Calculated properties

| formula | symmetry | case | measured | theory | remark | result |
|---|---|---|---|---|---|---|
| TiNb3C2P2 | P3m1 | - | - | GGA-PBEsol | - | elastic modulus C33 405.9 GPa; elastic modulus C44 209.8 GPa; VRH Poisson's ratio 0.230; isotropic aggregate V_P 8.149 km/s; shear sound speed (polycrystalline) 4.826 km/s; θ_D^el 676.1 K |
| LiSn2I5 | C2 | - | - | GGA-PBEsol | without LO-TO splitting | ω_max(Γ) 223 1/cm |
| NaLiCu2S2 | Imm2 | - | - | LDA | - | m_e* 0.12 m_e |
| Hf2Al | P-62m | - | Hf2Al (I4/mcm): density = 10.283 g/cm³ (X-ray) | r²SCAN | - | mass per unit volume 10.51 g/cm³; mean nearest-neighbour (NN) spacing 2.959 angstrom; cell length a 5.434 angstrom; lattice parameter c 4.745 angstrom; mean distance between the hafnium site and the 12 closest atoms 3.085 angstrom |
| Ti3MnFe2 | P4/mmm | at 8 GPa | - | MGGAC | - | DOS near E_F (about ±0.2 eV) 0.433 states/eV per atom; degree of spin polarisation around E_F -53.42 %; largest local magnetic moment (spin contribution) 0.983 μB |
| GaAlP2 | P-4m2 | +3% uniaxial strain along [100] | - | GFN1-xTB (tight binding) | - | average volume per atom 22.2 Å3/atom |
| scheelite YNbO4 | - | - | YNbO4 (monoclinic fergusonite, C2/c): band gap = 4.56 eV (powder, 300 K, diffuse reflectance) | HSE | - | calculated smallest direct gap 5.632 eV |
| zincblende ZnTe | - | +3% shear strain between [001] and [110] | unstrained ZnTe (cubic, F-43m): band gap = 2.2 eV (298 K) | r²SCAN | - | calculated smallest direct gap 1.683 eV |
| GaAl3N2Sb2 | P3m1 | - | - | PET-OMat-S (machine-learned potential) | - | average volume per atom 18.3 Å3/atom |
| ScAsO4 | P2/c | - | - | GGA-PBEsol | without LO-TO splitting | ω_max(Γ) 780 1/cm |
| RbYS2 | R3m | - | RbYS2 (R-3m): volume = 26.95 Å³/atom (302 K, diffraction) | GGA-PBEsol | - | average volume per atom 26.5 Å3/atom |
| CoNi2Ru | I4/mmm | - | - | HSE | - | average volume per atom 11.0 Å3/atom |
| CsCl-type RuTi | - | - | - | PET-OMAD-S (machine-learned potential) | - | incompressibility 206 GPa |
| SrThBr6 | R-3 | +1% biaxial strain in the (0001) plane | - | r²SCAN | - | lowest optical-branch frequency at the BZ center (negative for an imaginary mode) 37.15 1/cm; ⟨ε_∞⟩ 3.126; direction-averaged n(0) 1.768; double refraction (n_e − n_o) 0.008 |
| Li3TaO4 | C2/m | -2% biaxial strain in the (001) plane | - | PET-MAD-S 1.6 (machine-learned potential) | - | strain energy E_s 5.486 meV per atom; direction-averaged in-plane stress σ_ip (positive for tension) -4.926 GPa |
| Mg2SrWO6 | C2/m | - | - | GGA-PBEsol | without LO-TO splitting | ω_max(Γ) 843 1/cm |
| Au2Pd | I4/mmm | - | - | vdW-DF3-opt2 | doubtful: it includes the strain energy of another functional's geometry | enthalpy of formation -0.06 eV per atom |
| CdTiSeO6 | P312 | on the lattice of CdTiTeO6 | - | B3LYP | - | calculated smallest direct gap 3.301 eV |
| ZrPd3Au2 | Cmmm | -1% biaxial strain in the (001) plane | - | GGA-PBEsol | - | average volume per atom 16.0 Å3/atom |
| NiO2F2 | P-1 | on the lattice of PdO2F2 | - | LDA+U | - | magnetic moment 0.00 Bohr magnetons per atom |
| CdHg2ZnTeS3 | Amm2 | - | - | GAM | - | average volume per atom 28.5 Å3/atom |
| half-Heusler TiIrAs | F-43m | - | - | optB88-vdW | - | lowest optical-branch frequency at the BZ center (negative for an imaginary mode) 198.6 1/cm |
| A15 V3Sb | - | - | - | RPA@PBEsol | doubtful: it includes the strain energy of another functional's geometry | enthalpy of formation -0.32 eV per atom |
| SiC | P42/mnm | - | - | HSE | - | lowest optical-branch frequency at the BZ center (negative for an imaginary mode) 154.2 1/cm |
| MgZrIrCu | F-43m | - | - | PET-OMat-S (machine-learned potential) | - | lowest optical-branch frequency at the BZ center (negative for an imaginary mode) 104.7 1/cm |
| WPd6Zn | P4/mmm | - | - | PBEsol+DMFT | - | maximum long-time d-shell magnetic moment in the paramagnetic phase 0.007 μB; largest instantaneous d-shell moment m_inst 0.773 μB; quasiparticle mass enhancement 1/Z 1.016 |
| LaYCu2 | Fm-3m | - | - | HSE | doubtful: it includes the strain energy of another functional's geometry | enthalpy of formation -0.18 eV per atom |
| Al2S2Se | I41md | - | - | revM06 | - | calculated band gap 5.48 eV |
| Sr2AuIn3 | Cm | - | - | PET-OMat-S (machine-learned potential) | - | incompressibility 39 GPa |
| In2SeS | P3m1 | - | - | HSE06+D3 | - | mass per unit volume 4.969 g/cm³; mean nearest-neighbour (NN) spacing 2.578 angstrom; cell length a 3.950 angstrom; lattice parameter c 16.85 angstrom; mean distance between the indium site and the 4 closest atoms 2.631 angstrom |
| Al4NAs2Bi | I-4 | - | - | vdW-DF3-opt2 | - | average volume per atom 20.9 Å3/atom |
| cinnabar-type HgSe | - | - | HgSe (F-43m): shear modulus = 14.8 GPa (isotropic average of measured elastic constants) | r²SCAN | - | arithmetic mean of the Voigt and Reuss shear moduli 10.67 GPa; Hill-averaged Young's modulus 26.24 GPa; elastic modulus C11 27.55 GPa; elastic modulus C12 5.73 GPa; elastic modulus C13 10.97 GPa |